Calculated properties

| crystal | space group | theory | result | experiment |
|---|---|---|---|---|
| BaF4Zn | I4_1/a, No. 88 | DD-r²SCANH with spin-orbit coupling | theoretical energy gap 10.86 eV | - |
| FePSc | Pnma, No. 62 | r²SCAN+rVV10 | volume 14.3 Å³/atom | - |
| delta′-NNb | - | r²SCAN | unscreened plasma frequency ω_p from the r²SCAN functional 3.10 eV; electrical resistivity of a square nanowire 8 nm wide at 300 K (r2SCAN) 30.9 micro-ohm cm; ρ_ph(77 K) from Ziman's formula with r2SCAN 1.25 micro-ohm cm; temperature coefficient of the phonon-limited resistivity at 300 K in r2SCAN 0.46 % per K; Drude mean free time of electrons at 300 K from the r2SCAN functional 28.6 fs; ρ_max/ρ_min over crystal directions in r2SCAN 1.28 | NNb (Fm-3m): plasma energy 9.15 eV (film, Drude-Lorentz fit to a published dielectric function) |
| BeHN | P6/m, No. 175 | HSE | theoretical lowest direct bandgap 3.91 eV | - |